formula	space group	theory	G [GPa]	elastic modulus [GPa]	Poisson's coefficient ν	ρ [g/cm3]	bulk modulus B [GPa]	AU	experimental value
Sr₂Zn₃Sn intermetallic	Fmmm	DFT-r2SCAN	24.3	60.5	0.24	5.14	35.5	1.6	-
YRhIr intermetallic	Imma	DFT-r2SCAN	79.3	209	0.32	12	190	0.26	-
LaMg₂Rh₂ intermetallic	P4/mbm	DFT-r2SCAN	22.3	61.9	0.39	6.98	89.4	11	-
Sm3Ru	Pnma	DFT-r2SCAN	20.6	54.8	0.33	8.15	53.7	0.47	-
PN4H8Cl	Pbcn	r2SCAN+rVV10	7.6	20.0	0.31	1.59	13.3	3.4	-
zinc vanadium oxide ZnV₂O₄	I4₁/a	r2SCAN+U	71.7	191	0.33	5.16	188	0.20	ZnV2O4 (spinel, Fd-3m): density = 5.16 g/cm³ (X-ray density)
alpha-PtO₂	P6₃mc	r2SCAN+rVV10	57.9	145	0.25	10.9	57.9	7.2	PtO2 (P-3m1): density = 10.2 g/cm³; PtO2 (Pa-3): bulk modulus = 314 GPa
BaRhIn₃Sn intermetallic	Pmma	DFT-r2SCAN	24.4	62.6	0.28	7.47	45.7	0.96	-
ScUS3	Cmcm	DFT-r2SCAN	46.9	119	0.27	5.94	84.0	0.25	-
kyanite-type Al2GeO5	P-1	DFT-r2SCAN	114	281	0.23	4.43	175	0.45	-
Ni2Pt3Zn4	C2/m	DFT-r2SCAN	52.3	143	0.37	13.3	186	1.1	-
C₈H₁₂CdN₁₀O₂	Cc	r2SCAN+rVV10	6.9	18.3	0.33	1.97	12.8	4.4	-